Computed values

Calculations on β-zirconium monosilicide (-3% uniaxial strain along [001]) with DFT-r2SCAN yield a volume of 17 Å³/atom. Experimentally, unstrained ZrSi (Cmcm) has a volume of 17.49 Å³/atom (diffraction).
With BLYP, we obtain for RbBaP [F-43m] a theoretical band gap of 1.0 eV.